{"formula": "Ga4N3P", "sg": "Pm", "xc": "DFT-PBEsol", "atomic volume [A^3/atom]": 13}
{"formula": "Hf2ZrSnS8", "sg": "C2/m", "xc": "rVV10", "atomic volume [A^3/atom]": 23}
{"formula": "Mn6CN2", "sg": "P-31m", "xc": "DFT-PBEsol", "atomic volume [A^3/atom]": 9}
{"formula": "ordered Ga0.5Al0.5P", "sg": "R-3m", "xc": "SG4", "atomic volume [A^3/atom]": 20}
{"formula": "Ni4Au3Al", "sg": "Fmmm", "xc": "EAM (force field)", "atomic volume [A^3/atom]": 14}
{"formula": "Li2BaSrBi2", "sg": "C2/m", "xc": "DFT (r2SCAN)", "atomic volume [A^3/atom]": 31}
{"formula": "HfVTa4Si4", "sg": "P4/m", "xc": "mBEEF", "atomic volume [A^3/atom]": 15}
{"formula": "AgAu3Hg4S4", "sg": "P-1", "xc": "DFT-PBEsol", "atomic volume [A^3/atom]": 24}
{"formula": "Cu4Ag2Al9", "sg": "C2", "xc": "EAM (force field)", "atomic volume [A^3/atom]": 16}
{"formula": "Sr4CaO5", "sg": "I4/m", "xc": "rigid-ion Morse (force field)", "atomic volume [A^3/atom]": 16}
{"formula": "MnZn", "sg": "P4/mmm", "experimental value": "MnZn (Pm-3m): volume = 14.47 Å³/atom (diffraction)", "xc": "MACE-MPA-0 (machine-learned potential)", "atomic volume [A^3/atom]": 14}
{"formula": "Ta3W2Mo", "sg": "Cmmm", "xc": "DFT (r2SCAN)", "atomic volume [A^3/atom]": 17}
{"formula": "ordered In0.4Ga0.6Sb", "sg": "I-4m2", "xc": "DFT-PBEsol", "atomic volume [A^3/atom]": 31}
{"formula": "K2AgAuS2", "sg": "Amm2", "xc": "DFT (r2SCAN)", "atomic volume [A^3/atom]": 25}
{"formula": "In2Pd4SnSbBi2", "sg": "Cm", "xc": "hybrid DFT (HSE06)", "atomic volume [A^3/atom]": 23}
{"formula": "ReSeTe", "sg": "P-1", "xc": "HSE06+D3", "atomic volume [A^3/atom]": 23}
{"formula": "Ti3Ru2Rh", "sg": "P4/mmm", "xc": "DFT-PBEsol", "atomic volume [A^3/atom]": 14}
{"formula": "ZrTiV4N2", "sg": "Imma", "xc": "DFT-PBEsol", "atomic volume [A^3/atom]": 12}
{"formula": "Cs2TaBrCl3I2", "sg": "Fmm2", "xc": "r²SCAN+SOC", "atomic volume [A^3/atom]": 37}
{"formula": "TaAg2", "sg": "P6/mmm", "xc": "r²SCAN+D3(BJ)+SOC", "atomic volume [A^3/atom]": 17}
{"formula": "PdPtGe2S8", "sg": "C2/m", "xc": "rev-vdW-DF2", "atomic volume [A^3/atom]": 19}
{"formula": "KAgReBrCl5", "sg": "P1", "xc": "MACE-MPA-0 (machine-learned potential)", "atomic volume [A^3/atom]": 32}
{"formula": "Y2TaBiO8", "sg": "I-4m2", "xc": "hybrid DFT (HSE06)", "atomic volume [A^3/atom]": 15}
{"formula": "Co2Cu4Al", "sg": "Cm", "xc": "MACE-MPA-0 (machine-learned potential)", "atomic volume [A^3/atom]": 12}